{"formula": "KLa2NaO12Ti4", "sg": "Imm2", "xc": "RPBE", "remark": "doubtful: it includes the strain energy of another functional's geometry", "formation enthalpy [eV per atom]": -2.83}
{"formula": "Pt2SSe3", "sg": "P2/m", "case": "2D sheet, 1 monolayer", "xc": "rev-vdW-DF2", "formation enthalpy [eV per atom]": -0.35}
{"formula": "GeI3Na", "sg": "P21/m", "xc": "PBE+D3(BJ)", "formation enthalpy [eV per atom]": -0.93}
{"formula": "Al3Ga2N6Sc", "sg": "C2/m", "xc": "DFT (PBE)", "formation enthalpy [eV per atom]": -0.86}
{"formula": "Ni3Sn", "sg": "P63/mmc", "xc": "DFT (PBE)", "remark": "doubtful: it includes the strain energy of another functional's geometry", "formation enthalpy [eV per atom]": -0.15, "experiment": "formation enthalpy = -97.3 kJ/mol (298 K)"}
{"formula": "CoPtRu2Si8", "sg": "P2/m", "xc": "DFT (PBE)", "formation enthalpy [eV per atom]": -0.36}
{"formula": "Ge3Si", "sg": "P3m1", "xc": "AM05", "remark": "doubtful: it includes the strain energy of another functional's geometry", "formation enthalpy [eV per atom]": 0.04}
{"formula": "BiCdClO2", "sg": "P21/m", "xc": "DFT-LDA", "formation enthalpy [eV per atom]": -1.29}
{"formula": "AlAs2Ga", "sg": "Cm", "xc": "DFT (PBE)", "remark": "doubtful: it includes the strain energy of another functional's geometry", "formation enthalpy [eV per atom]": -0.41}
{"formula": "Na4Au2SbAs", "sg": "Amm2", "xc": "DFT (r2SCAN)", "remark": "doubtful: it includes the strain energy of another functional's geometry", "formation enthalpy [eV per atom]": -0.56}
{"formula": "AsGaIn3P3", "sg": "Cm", "xc": "DFT (PBE)", "formation enthalpy [eV per atom]": -0.26}
{"formula": "zinc(II) sulfide", "sg": "P42/mnm", "xc": "DFT (r2SCAN)", "formation enthalpy [eV per atom]": -0.93, "experiment": "ZnS (F-43m): formation enthalpy = -206.1 kJ/mol"}
{"formula": "SnPb3S4", "sg": "Pm-3m", "xc": "WC", "remark": "doubtful: it includes the strain energy of another functional's geometry", "formation enthalpy [eV per atom]": -0.50}
{"formula": "PdPt3Si2Sn2Ti4", "sg": "Cmm2", "xc": "AM05", "remark": "doubtful: it includes the strain energy of another functional's geometry", "formation enthalpy [eV per atom]": -0.77}
{"formula": "I3P3Pt4Tl2", "sg": "P3m1", "xc": "DFT (r2SCAN)", "remark": "doubtful: it includes the strain energy of another functional's geometry", "formation enthalpy [eV per atom]": -0.29}
{"formula": "Al3GaIn4P8", "sg": "P3m1", "xc": "RPBE", "remark": "doubtful: it includes the strain energy of another functional's geometry", "formation enthalpy [eV per atom]": -0.38}